C6H11AuCl2S3 (P212121) / r2SCAN+D3(BJ)-ATM / volume: 12.2 Å3/atom; vs measured: volume 12.50 Å³/atom (173 K, diffraction)
HgCd2ZnLa4Si4 (C2, monoclinic), at 1.5 GPa / DFT-PBEsol / volume: 23.2 Å3/atom
Ti2OF5 (Imm2) / BEEF-vdW / volume: 15.0 Å3/atom
Ga2InAlPSb3 (P1, triclinic), P1-ordered, unlike-pair fraction 50% / DFT (LDA) / volume: 27.2 Å3/atom